First-principles data

a Pourbaix diagram (r²SCAN, with tabulated energies of ions and oxides) run on Mg6Hg4Cd (No. 72), pH: 7 finished: energy above the Pourbaix hull at pH = 7 and E = 0 V = 2.17 eV atom⁻¹, atomic fraction lost to dissolution or gas evolution at pH 7 and 0 V (excluding O and H) = 64 %, PBR based on oxygen-containing solid products (pH 7, 0 V) = 0.0